| formula | symmetry | case | experiment | functional | result |
|---|---|---|---|---|---|
| LaAuAl5Ga | P4mm | - | - | r²SCAN | D_calc 5.710 g cm⁻³; mean nearest-neighbour (NN) spacing 2.661 Å; a 4.379 Å; lattice parameter c 8.196 Å; avg. distance from Ga to its 5 NNs 2.580 Å; avg. distance from Al to its 5 NNs 2.650 Å |
| Hg4BiS2Cl5 | P2_1 | Pb incorporated on the Hg sublattice (PbHg) (site 2 of 4), 1 of 8 replaced | undoped Hg4BiS2Cl5 (P21): band gap = 2.52 eV (powder, diffuse reflectance) | mBJ | theoretical widest band gap in the vicinity of the Fermi level 2.440 eV; theoretical gap between the highest occupied and lowest unoccupied levels 2.440 eV |